DFT results

| compound | space group | system | functional | remark | result | lab value |
|---|---|---|---|---|---|---|
| LiAg₇ | Fm3̄m | - | PBE+rVV10L | doubtful: the k-mesh, or the interpolation on it, may be too coarse | density of states within about 0.2 eV of the Fermi level 0.296 states/eV per atom | - |
| PtNiGeSi | Pmn2₁ | ε = +3% along [010], all other strain components zero | DFT (PBE) | - | density of states within about 0.2 eV of the Fermi level 0.269 states/eV per atom | - |
| tetragonal PbTiO₃ | - | +1.6% (110) biaxial strain, out-of-plane dimension fixed | PBE+U | - | hole mass (harmonic mean over directions) 0.613 m_e; energy relative to the unstrained cell 3.165 meV/atom; mean in-plane stress, positive in tension 2.681 GPa | - |
| Na₂SeO₄ | Fddd | [001] axis strained uniaxially by +0.8% | DFT (PBE) | - | lattice constant a 6.176 Å; lattice constant b 10.34 Å; lattice constant c 12.87 Å; density 3.053 g/cm³; mean distance to the nearest neighbour 1.879 Å; shortest distance from O to its first shell of neighbours 1.676 Å | Na2SeO4 (Fddd): a = 6.099, b = 10.163, c = 12.59 Å (diffraction, on the paper's own axes); unstrained Na2SeO4 (orthorhombic, Fddd): density 3.213 g/cm³ (290.55 K) |